DFT results

hexagonal LaRh3B2 (#191), compare: mixture; RPBE; RPBE band gap: 0.00 eV [observed: band gap = 0 eV (a metal, no gap)]
rhombohedral Na6Ag7 (#166), compare: mixture; RPBE; RPBE band gap: 0.00 eV